CdAgAsS₃ in P4₃22 by HSE06 hybrid DFT => calculated direct gap E_g^dir 2.41 eV, D_calc 5.06 g/cm3, E_hull (compound itself excluded from the hull) 32 meV per atom [observed: CdAgAsS3 (C2/c): band gap = 2.2 eV (powder)]
Sc₂Ge₃Cl₁₂ in P31m by r2SCAN+rVV10 => heat of formation -1.64 eV per atom
lead pyroarsenate in C2 by r2SCAN meta-GGA => volume per atom 16.5 Å^3/atom
(C3AsN3F8)3(C3AsN3IF7) in P1 by rev-vdW-DF2 => total magnetic moment per atom 0.00 μB/atom